Simulation summary

When SnAl3ZnN5 (#82) is calculated with r2SCAN, the cell volume per atom is 11.6 Å³ per atom.
We ran r²SCAN+U+rVV10 on Co4Te3O12 (#2) and found that its cell volume per atom is 12.4 Å³ per atom.
We ran r2SCAN on TaNdBa2O6 (#12) and found that its cell volume per atom is 15.9 Å³ per atom.
We ran r2SCAN on CoMoGe (#216) and found that its cell volume per atom is 14.6 Å³ per atom.
When Ni4ScAs2 (#65) is calculated with r2SCAN, the cell volume per atom is 13.6 Å³ per atom.
We ran r2SCAN on SnPdPr2O7 (#74) and found that its cell volume per atom is 13.4 Å³ per atom.
We ran r2SCAN on sulvanite NbCu3Te4 and found that its cell volume per atom is 26.5 Å³ per atom.
When HgPd5 (#12) is calculated with LDA, the cell volume per atom is 14.9 Å³ per atom.
We ran r2SCAN on BiGd3O6 (#164) and found that its cell volume per atom is 14.5 Å³ per atom.
Experimentally, CsNdNb2O7 (Pmc21) has a volume of 15.13 Å³/atom (diffraction). We ran PBEsol on CsNdNb2O7 (Pmc21) and found that its cell volume per atom is 15.1 Å³ per atom.
When SnRu (#198) is calculated with r2SCAN, the cell volume per atom is 17.1 Å³ per atom.
When TiCr2O8 (#164) is calculated with r²SCAN+rVV10, the cell volume per atom is 13.2 Å³ per atom.